Computed values

platinum gold zirconium oxide (PtAu2ZrO5) (Pm, No. 6)
functional: r2SCAN meta-GGA
volume: 13.2 Å³ per atom

WIr3Si4 (Cm)
functional: r2SCAN meta-GGA
volume: 14.3 Å³ per atom

GeTeS (P-3m1)
functional: r2SCAN+rVV10
volume: 23.6 Å³ per atom

Cs2Ca5ClF11 (Cmmm, No. 65)
functional: r2SCAN meta-GGA
volume: 17.5 Å³ per atom

magnesium iron oxide (Mg3Fe9O16) (P1, No. 1)
functional: r2SCAN+U
volume: 10.7 Å³ per atom

NiSb3O6 (Pbam, No. 55)
functional: r2SCAN+U+rVV10
volume: 15.6 Å³ per atom

SrZn2AsP (P2/m)
functional: r2SCAN meta-GGA
volume: 21.4 Å³ per atom

CuCr2O4 (Pnma)
functional: r2SCAN+U
volume: 10.0 Å³ per atom
observed: CuCr2O4 (I41/amd): volume = 10.13 Å³/atom (295 K, diffraction)